DFT results

Ba4Ge9Sn3 in #8 (under uniaxial strain of -0.8% in the [001] direction) was studied in DFT (PBEsol), where its volume equals 25.1 Å³ per atom.

Within Stillinger-Weber (force field), STe4Zn5 in #82 is found to have a volume of 26.5 Å³ per atom.

Within r2SCAN meta-GGA, Li2ThBi2 in P-3m1 is found to have a volume of 28.7 Å³ per atom.

Hf3S7SeSn in #156 was studied in r2SCAN+D3(BJ), where its volume equals 22.7 Å³ per atom.

Within HISS+SOC, fluorite-type AuIn2 (biaxially strained by +1.5% in the (110) plane) is found to have a volume of 23.4 Å³ per atom. When unstrained AuIn2 (Fm-3m) is measured, the volume is 22.91 Å³/atom (diffraction).

LuNaTe2 in #194 was studied in DFT-LDA, where its volume equals 29.1 Å³ per atom.

Within DFT (PBEsol), BrLaNiO6 in #149 (remark: not the ground state; doubtful: two programs disagree under PBEsol) is found to have a volume of 12.5 Å³ per atom.

Within vdW-DF3-opt2, laitakarite (Bi4Se3) is found to have a volume of 30.5 Å³ per atom. In experiments on it, the volume is 30.08 Å³/atom (diffraction).

Ag3Ba2Se2Te2 in #139 was studied in r2SCAN meta-GGA, where its volume equals 30.1 Å³ per atom.

Al4SiO4 in Cmc21 was studied in SevenNet-l3i5 (machine-learned potential), where its volume equals 15.9 Å³ per atom.

Within r2SCAN meta-GGA, Rb3SbBr6 in Fm-3m (at 3 GPa) is found to have a volume of 37.3 Å³ per atom.

C11H24Cl6Ga2Te2 in P-1 was studied in rVV10, where its volume equals 12.9 Å³ per atom.